DFT results

Task: estimate the DFT-LDA result for Al2Se3 in I41md.
Answer: computed width of the largest electronic gap close to EF 2.459 eV and computed electronic gap between occupied and empty levels 2.459 eV
In the lab, Al2Se3 (defect wurtzite, P63mc) shows a band gap of 3.1 eV (300 K).

Task: estimate the HSE result for PtSi4P4 in P1.
Answer: computed width of the largest electronic gap close to EF 0.398 eV and computed electronic gap between occupied and empty levels 0.398 eV

Task: estimate the DFT-LDA result for a neutral missing Hg atom in β-HgAg2I4 (cell size N_atoms = 35).
Answer: computed width of the largest electronic gap close to EF 1.261 eV and computed electronic gap between occupied and empty levels 0.000 eV
As measured, HgAg2I4 (I-4) has a band gap of 2.45 eV (nanostructure, diffuse reflectance).

Task: estimate the GGA-PBEsol result for Sb substituting for Zn (site 4 of 5) in CdZn5Te6 in P3m1 (1 in 15).
Answer: computed width of the largest electronic gap close to EF 0.750 eV and computed electronic gap between occupied and empty levels 0.000 eV